{"compound": "Zn4SSe2Te", "space_group": "Cmmm, No. 65", "method": "DFT (PBEsol)", "cell volume per atom [Å3/atom]": 18.7}
{"compound": "Ni2AuGa", "space_group": "P4/mmm, No. 123", "system": "biaxial ε∥ = -2.4%, (001) plane", "method": "DFT (PBEsol)", "cell volume per atom [Å3/atom]": 12.5}
{"compound": "Fe3CoMn2", "space_group": "P4/mmm", "system": "at 5 GPa", "method": "DFT (PBEsol)", "remark": "doubtful", "cell volume per atom [Å3/atom]": 10.1}
{"compound": "ZrAgAl", "space_group": "P-6m2, No. 187", "system": "+0.75% strain applied along the [0001] axis", "method": "BLYP", "cell volume per atom [Å3/atom]": 19.9}
{"compound": "Ta2W2Cu", "space_group": "I4/mmm, No. 139", "method": "optB88-vdW", "cell volume per atom [Å3/atom]": 16.1}
{"compound": "AcLaTl2Se2S2", "space_group": "P2/m, No. 10", "method": "r²SCAN-L", "cell volume per atom [Å3/atom]": 31.9}
{"compound": "IrN2", "space_group": "P21/c", "system": "+1.2% biaxial strain in the (010) plane", "method": "DFT (r2SCAN)", "cell volume per atom [Å3/atom]": 9.3}
{"compound": "Al2WO6", "space_group": "P-31m", "method": "LAK", "cell volume per atom [Å3/atom]": 9.4}
{"compound": "ZnS (zinc(II) sulfide)", "space_group": "P63mc, No. 186", "system": "biaxial ε∥ = +1%, (0001) plane", "observed": "unstrained ZnS (16-layer polytype, P63mc): volume = 19.78 Å³/atom (diffraction)", "method": "Stillinger-Weber (force field)", "cell volume per atom [Å3/atom]": 19.9}
{"compound": "SrRhSn", "space_group": "P4/nmm, No. 129", "system": "+3% strain applied along the [110] axis", "method": "rev-vdW-DF2", "cell volume per atom [Å3/atom]": 26.7}
{"compound": "BaCa2P2", "space_group": "P-3m1, No. 164", "method": "DFT (r2SCAN)", "cell volume per atom [Å3/atom]": 31.0}
{"compound": "Sr2AuP", "space_group": "R3m, No. 160", "method": "optB88-vdW", "cell volume per atom [Å3/atom]": 31.6}
{"compound": "TiCo2Pt", "space_group": "P4/mmm, No. 123", "system": "biaxial ε∥ = -2.25%, (001) plane", "method": "DFT (r2SCAN)", "remark": "doubtful", "cell volume per atom [Å3/atom]": 12.6}
{"compound": "AlBN2", "space_group": "Pmc21, No. 26", "system": "biaxial ε∥ = -1%, (001) plane", "method": "DFT (PBEsol)", "cell volume per atom [Å3/atom]": 7.9}
{"compound": "CsTlTiF6", "space_group": "P312, No. 149", "method": "DFT (r2SCAN)", "cell volume per atom [Å3/atom]": 22.3}
{"compound": "HfCdGa2", "space_group": "P4/mmm, No. 123", "method": "DFT (LDA)", "cell volume per atom [Å3/atom]": 17.0}
{"compound": "Cu2Ga2Se3S", "space_group": "C2, No. 5", "system": "pressure: 4 GPa", "method": "SevenNet-l3i5 (machine-learned potential)", "cell volume per atom [Å3/atom]": 20.5}
{"compound": "SnZnSe2", "space_group": "R3m", "method": "rVV10", "cell volume per atom [Å3/atom]": 28.5}
{"compound": "Ga4BP4Sb", "space_group": "R3m, No. 160", "system": "pressure: 3 GPa", "method": "HSE12", "cell volume per atom [Å3/atom]": 19.4}
{"compound": "argutite (germanium oxide)", "system": "biaxial ε∥ = -1%, (110) plane", "observed": "unstrained GeO2 (P42/mnm): volume = 9.21 Å³/atom (diffraction)", "method": "DFT (LDA)", "cell volume per atom [Å3/atom]": 9.2}
{"compound": "ZnIn2GeO6", "space_group": "P-3m1", "method": "BEEF-vdW", "cell volume per atom [Å3/atom]": 13.7}
{"compound": "Ca4YScSe6", "space_group": "C2/m", "method": "BEEF-vdW", "cell volume per atom [Å3/atom]": 25.3}
{"compound": "BeZn2SeS2", "space_group": "P3m1, No. 156", "method": "hybrid DFT (HSE06)", "cell volume per atom [Å3/atom]": 19.1}
{"compound": "Ca2BiI", "space_group": "R-3m", "method": "DFT (PBEsol)", "cell volume per atom [Å3/atom]": 34.4}